[DFT-PBEsol] perovskite BaSnO3: lattice constant a = 4.122 Å; vs measured: a = 4.117 Å (cubic)
[HISS] CeMoO4Cl [Pc], on the r2SCAN+U structure: computed band gap = 3.88 eV
[QSGW] NaB15 [Imma], on the HSE06 structure: computed band gap = 1.00 eV
[MS2] LiSrBO3 [P21/c]: computed least direct gap = 5.02 eV
[hybrid DFT (HSE06)] fcc Ca [Fm-3m]: Debye temperature = 239 K; vs measured: Debye temperature 229 K (calorimetric)
[B3LYP] tetragonal TlS [I4/mcm]: computed band gap = 2.16 eV; vs measured: band gap 0.9 eV
[PBE0] beryllonite (NaBePO4): electronic permittivity = 2.38
[BLYP] B1 ScN: formation energy = -1.92 eV per atom; vs measured: formation enthalpy -284.5 kJ/mol (single crystal, 298 K)
[DFT (r2SCAN)] skutterudite PrRu4P12: formation energy = -0.74 eV per atom
[rVV10] rock-salt EuS [Fm-3m]: bulk modulus = 58 GPa; vs measured: bulk modulus 61 GPa (cubic)
[DFT-PBEsol] Ni2TiIn [Fm-3m]: lattice constant a = 6.036 Å; vs measured: a = 6.098 Å (X-ray diffraction)
[DFT (r2SCAN)] ZnO: formation energy = -1.63 eV per atom; vs measured: formation enthalpy -348 kJ/mol, or -1.8 eV/atom (298 K)
[MS2] orthorhombic CaCl2 [Pnnm]: computed band gap = 6.08 eV; vs measured: band gap 10.5 eV (single crystal, XPS and quantum yield)
[DFT (r2SCAN)] 3C-SiC [F-43m], on the r2SCAN+rVV10 structure: electronic permittivity = 6.51; vs measured: electronic permittivity 6.52 (3C, index squared extrapolated to zero photon energy, refractive index extrapolation)
[rev-vdW-DF2] Li2GeO3 [Cmc21] (remark: without LO-TO splitting): highest zone-center phonon = 779 cm⁻¹
[DFT (r2SCAN)] spinel ZnGa2O4 [Fd-3m]: volume = 10.4 Å³ per atom